[HSE] monoclinic InAl2GaBAs5 (space group Cm): calculated electronic band gap = 1.27 eV
[PET-MAD-S 1.6+D3(BJ) (machine-learned potential)] cubic CaSrSi (space group F-43m): bulk elastic modulus = 37 GPa
[GGA-PBEsol] cubic NbZrMo4 (space group F-43m): Poisson's ratio (Voigt–Reuss–Hill average) = 0.383, isotropic aggregate VP = 5.695 km/s, polycrystalline shear wave velocity = 2.485 km/s, Debye temperature (elastic) = 323.2 K
[BEEF-vdW] CaCu2Ga3 (space group P6/mmm): V/N = 17.6 A^3/atom
[r²SCAN+D3(BJ)] monoclinic YScS3 (space group C2/m): calculated electronic band gap = 2.07 eV
[SevenNet-l3i5 (machine-learned potential)] hcp Ag: V/N = 18.1 A^3/atom [lab value: volume 17.81 Å³/atom (diffraction)]
[GGA-PBEsol] rhombohedral SnGeSeTe (space group R3m) (remark: without LO-TO splitting): maximum zone-center phonon frequency (no LO-TO splitting) = 165 cm^-1
[LDA] TiMo (space group Imma): calculated electronic band gap = 0.00 eV
[PBEsol0] tetragonal BeSe (space group P42/mnm), -1% uniaxial strain along [001]: V/N = 17.4 A^3/atom
[r²SCAN+D3(BJ)] monoclinic Li2H6S3O (space group Cm): formation energy per atom = -0.69 eV atom⁻¹
[PET-MAD-S 1.6 (machine-learned potential)] orthorhombic BaSbAs (space group Amm2): bulk elastic modulus = 37 GPa
[r²SCAN+rVV10] Ge2S3Te (space group Pmn21): average DOS within approximately ±0.4 eV of the Fermi level = 0.181 states/eV per atom
[rSCAN] trigonal RuCu2 (space group P-3m1): V/N = 12.4 A^3/atom
[GGA-PBEsol] hcp Al (space group P63/mmc), +1.6% uniaxial strain along [0001], other dimensions held (remark: doubtful): strain energy Es = 2.006 meV per atom
[HISS+SOC] trigonal Ag3PO4 (space group P-3m1): calculated electronic band gap = 2.06 eV
[mBEEF] tetragonal Ba2CoAgC (space group P4/mmm), at 1.5 GPa: average DOS within approximately ±0.2 eV of the Fermi level = 0.545 states/eV per atom
[r²SCAN+SOC] trigonal Cd4Bi (space group P-3m1): average DOS within approximately ±0.2 eV of the Fermi level = 0.361 states/eV per atom
[HSE] monoclinic YScO4 (space group Cm), at 3 GPa: length of lattice vector a = 6.651 Å, b = 3.522 Å, c = 5.905 Å, density = 4.777 g/cm3, mean nearest-neighbour distance = 1.901 Å, shortest bond length from Y to its first coordination sphere = 2.190 Å
[PBEsol+SOC] Pt8NiAu (space group P4/m): average DOS within approximately ±0.4 eV of the Fermi level = 1.417 states/eV per atom, max. atomic spin moment ms = 0.005 Bohr magnetons
[WC] InBPSb (space group Pmm2): average DOS within approximately ±0.2 eV of the Fermi level = 0.240 states/eV per atom
[HSE] wurtzite BeO (space group P63mc): calculated minimum direct energy gap = 9.638 eV [lab value: band gap 10.6 eV]
[GGA-PBEsol] orthorhombic Ga4AlSb5 (space group Imm2), +2.25% shear strain between [001] and [010]: minimum optical phonon frequency ω_min at the Γ point (imaginary modes negative) = 45.89 cm^-1
[PET-OMAD-S (machine-learned potential)] rhombohedral CaLaAsS (space group R3m): minimum optical phonon frequency ω_min at the Γ point (imaginary modes negative) = 115.9 cm^-1
[r²SCAN+D3(BJ)-ATM] triclinic SnHfSiGeO7 (space group P1): V/N = 13.0 A^3/atom